DFT results

We ran HSE06 on dolomite CaMgC2O6 in R-3 and found that its volume is 10.7 Å³ per atom. As measured, it has a volume of 10.72 Å³/atom (diffraction).

When AgCuIn in I4mm is calculated with LDA, the volume is 16.0 Å³ per atom.

We ran PBEsol on Ga5NAs4 in Imm2 and found that its bulk modulus is 79 GPa.

When BaP₃ in C2/m (+1% isotropic strain within the (100) plane) is calculated with PBEsol, the energy relative to the unstrained cell is 1.257 meV/atom and the mean in-plane stress, positive in tension is 0.880 GPa.

We ran PBEsol on ordered SnS₀.₆Se₀.₄ in C2/m and found that its formation energy is -0.46 eV per atom.

We ran HSEsol on dimanganese boride in I4/mcm and found that its lowest optical phonon at the zone centre (negative if imaginary) is 26.91 cm⁻¹.

When LiCu₂AsS₄ in I4̄2m is calculated with SevenNet-0 (machine-learned potential), the elastic constant C44 is 18.45 GPa, the Poisson's ratio (Hill average) is 0.371, the longitudinal speed of sound in a polycrystal is 4.258 km/s, the transverse speed of sound in a polycrystal is 1.927 km/s and the elastic Debye temperature is 241.2 K.

We ran r2SCAN on Ti8Fe2ZnCd in I4/mmm (+1.5% uniaxial strain along [001]) and found that its lattice constant a is 4.159 Å, its lattice constant c is 21.77 Å, its density is 5.929 g/cm³, its mean distance to the nearest neighbour is 2.704 Å, its shortest distance from Fe to its first shell of neighbours is 2.551 Å and its longest distance from Fe to its first shell of neighbours is 2.553 Å.

We ran MACE-MPA-0 (machine-learned potential) on RbICl2 in P63/mmc and found that its elastic constant C11 is 13.09 GPa, its elastic constant C12 is 7.43 GPa, its elastic constant C13 is 8.03 GPa, its elastic constant C33 is 13.96 GPa and its elastic constant C44 is -1.15 GPa.

When TlSbF₄ in C2 (-2% isotropic strain within the (001) plane) is calculated with HSE06, the longest distance from F to its first shell of neighbours is 2.079 Å.

We ran r2SCAN+D3(BJ)+SOC on Zn6Te5S in Cm and found that its calculated band gap is 1.06 eV.

We ran HSE06 on GeS in Cmc21 (on the lattice of SnS) and found that its calculated smallest direct gap is 2.358 eV. In the lab, unstrained GeS (Pnma) shows a smallest direct gap of 1.7 eV (single crystal, 20 K, photoreflectance).

When tetragonal yttrium oxide fluoride is calculated with CAM-B3LYP, the calculated smallest direct gap is 9.914 eV. When YOF (R-3m) is measured, the band gap is 7.2 eV (powder).

When CsNdSe₂ in R3̄m is calculated with r2SCAN0, the largest spin moment on one atom is 3.028 μB.

When KSr₂NSe in P4/mmm is calculated with r2SCAN, the formation energy is -0.99 eV per atom.

We ran PET-OMAD-S (machine-learned potential) on Hg₃STe₂ in P6₃mc and found that its volume is 31.5 Å³ per atom.

We ran PET-OMAD-S (machine-learned potential) on Ti₆InBi in Pm3̄ and found that its formation energy is -0.18 eV per atom.

We ran SCAN+rVV10 on ordered Ta₀.₂₅Nb₀.₇₅Mo in Pmmm and found that its formation energy is -0.16 eV per atom.

We ran OFR2 on PdNiSi₄ in R3̄m and found that its formation energy is -0.24 eV per atom.

We ran B3LYP on In₄Al₃GaO₁₂ in P1̄ and found that its calculated band gap is 4.12 eV.

When MnP-type palladium monosilicide (-3.6% strain along the [001] axis, no transverse cell relaxation) is calculated with PBEsol (remark: without LO-TO splitting), the highest zone-center phonon is 402 cm⁻¹.

We ran HISS on CdZn₃Pb₂O₈ in R3̄m and found that its calculated smallest direct gap is 1.522 eV.

We ran HSE06 on Li₂ZnSiS₂Te₂ in C2 and found that its formation energy is -0.85 eV per atom.

When SrCu₂GaSn in Imm2 is calculated with optB88-vdW, the volume is 21.5 Å³ per atom.